crystal	symmetry	case	measured	method	remark	result
delta-TaN	-	-	TaN (P6/mmm): volume 11.28 Å³/atom (diffraction)	r²SCAN	-	atomic volume 10.7 Å3/atom
SnGe3O8	No. 65	-1.2% uniaxial strain along [010]	-	GGA-PBEsol	-	electron band mass 0.20 m_e
IrPtSi2	Pmn21	-	-	r²SCAN	-	a-axis lattice constant 3.549 angstrom; lattice constant b 5.449 angstrom; c-axis length 6.052 angstrom; calculated density 12.59 g/cm^3; nearest-neighbor distance averaged over all atoms 2.403 angstrom
Fe-Pt-Pd compound FePtPd2	No. 225	at 8 GPa	-	EAM (force field)	-	atomic volume 13.2 Å3/atom
Hg2TeS	Fmmm	at 4 GPa	-	GGA-PBE	-	electronic density of states near the Fermi level (within about 0.2 eV) 0.453 states/eV per atom
cobalt zirconium vanadium germanide Co6ZrVGe5	No. 187	-	-	GGA-PBEsol	-	E_form -0.37 eV/atom
Hf2SSe3	P3m1	-1.5% biaxial strain in the (0001) plane	-	LDA	-	E_strained − E_unstrained 4.532 meV atom⁻¹; average in-plane normal stress (+ tensile, − compressive) -2.046 GPa
TiMo4	R-3m	-	-	GGA-PBE	-	calculated electronic band gap 0.00 eV
Pd-Au-Sn-Bi compound PdAuSn6Bi2	No. 3	+2.4% biaxial strain in the (100) plane, other dimensions held	-	GGA-PBEsol	doubtful	electronic density of states near the Fermi level (within about 0.2 eV) 0.408 states/eV per atom
Mn-Pd-Pt-Ni compound MnPdPtNi	No. 47	-	-	GGA-PBE	-	maximum local spin moment 3.642 Bohr magnetons; directionally averaged bare plasma frequency 5.511 eV; direction-averaged resistivity scaling figure of merit (ρ_0λ) 8.676 10⁻¹⁶ Ω m²
Ga3P2As	No. 44	-	-	LDA	-	bulk elastic modulus 84 GPa
B3NP2	No. 44	-	-	GGA-PBEsol	-	E_form -0.43 eV/atom
Sc2Ti2O7	C2/m	+0.75% uniaxial strain along [100]	-	GGA-PBEsol	without LO-TO splitting	highest phonon wavenumber at q = 0 (without LO–TO splitting) 865 cm-1
magnesium zinc oxide Mg4ZnO5	No. 139	-	-	GGA-PBE	-	a-axis lattice constant 3.018 angstrom; c-axis length 21.32 angstrom; calculated density 4.149 g/cm^3; nearest-neighbor distance averaged over all atoms 2.122 angstrom
cadmium zinc sulfide CdZn2S3	No. 156	-2.4% uniaxial strain along [1-100]	-	TPSS	-	electron band mass 0.16 m_e
magnesium zinc oxide MgZn2O3	No. 8	+2% biaxial strain in the (001) plane, other dimensions held	-	LDA	-	electron band mass 0.21 m_e
strontium hafnium niobium oxide Sr2HfNbO6	No. 123	-	-	LDA	-	electronic density of states near the Fermi level (within about 0.2 eV) 0.202 states/eV per atom
ScGaAl2N4	P3m1	-	-	GW (G0W0 from PBE)	-	calculated electronic band gap 4.24 eV
Th3Tl5	Cmcm	-	-	r2SCAN+SOC	-	electronic density of states near the Fermi level (within about 0.4 eV) 0.533 states/eV per atom
rhombohedral BaTiO3	-	+1.6% biaxial strain in the (10-10) plane, other dimensions held	-	CHGNet 0.3.0+D3(BJ) (machine-learned potential)	-	E_strained − E_unstrained 5.295 meV atom⁻¹; average in-plane normal stress (+ tensile, − compressive) 3.483 GPa
Cd4TeSe2S	P-42m	-	-	Stillinger-Weber (force field)	-	elastic constant C44 33.69 GPa; Poisson's ratio ν_H in the Hill approximation 0.263; longitudinal sound velocity v_l (polycrystalline) 4.039 km s⁻¹; polycrystalline shear wave velocity 2.291 km s⁻¹; Debye temperature from elastic constants 248.5 K
La2O2Te	No. 139	-2% biaxial strain in the (001) plane	-	GGA-PBE	-	E_strained − E_unstrained 9.411 meV atom⁻¹; average in-plane normal stress (+ tensile, − compressive) -3.328 GPa
MoSiC2	No. 115	-	-	GGA-PBE	-	lowest optical-branch frequency at the BZ center (negative for an imaginary mode) 202.1 cm-1
hafnium hydride HfH2	No. 139	on the lattice of TiH2	-	GGA-PBE	-	electronic density of states near the Fermi level (within about 0.2 eV) 0.233 states/eV per atom
BeSc2P2Te	No. 187	-	-	PET-OMat-S (machine-learned potential)	-	lowest optical-branch frequency at the BZ center (negative for an imaginary mode) 67.18 cm-1
Hf2S2SeTe	P3m1	+1.2% biaxial strain in the (0001) plane	-	PBE+D3(BJ)	-	atomic volume 24.3 Å3/atom
TiWO5	I4mm	at 3 GPa	-	GGA-PBE	-	relative change in volume ΔV/V_0 -2.313 %
lithium tantalum niobium oxide Li2TaNbO6	No. 148	+1.5% uniaxial strain along [0001]	-	GGA-PBE	-	atomic volume 10.9 Å3/atom
manganese iron gallium arsenide MnFeGaAs	No. 4	+0.75% biaxial strain in the (010) plane	-	GGA-PBEsol	-	magnetic moment per atom 0.76 μB/atom
sodium tin chloride Na2SnCl6	No. 225	-	-	GGA-PBEsol	-	calculated smallest direct gap 2.240 eV
ilmenite TiFeO3	R-3	+1.2% biaxial strain in the (0001) plane	unstrained TiFeO3 (R-3): ordered moment 4 μB (for Fe, approximate, neutron diffraction)	GGA-PBE	-	electronic density of states near the Fermi level (within about 0.2 eV) 0.442 states/eV per atom; near-E_F spin polarization -100 %; maximum local spin moment 3.588 Bohr magnetons; E_strained − E_unstrained 2.957 meV atom⁻¹; average in-plane normal stress (+ tensile, − compressive) 3.998 GPa
Y2SiGeO7	No. 8	-3% uniaxial strain along [010], other dimensions held	-	GLLB-SC	-	electron band mass 0.54 m_e